Crystal	Space group	Functional	Mean atomic volume [Å3/atom]	expt.
ZrGeO4	P4/nbm	MACE-MPA-0 (machine-learned potential)	10.7	ZrGeO4 (I41/a): volume = 10.41 Å³/atom (diffraction)
TiBiSc2O6	R3	PET-OMat-S (machine-learned potential)	12.7	-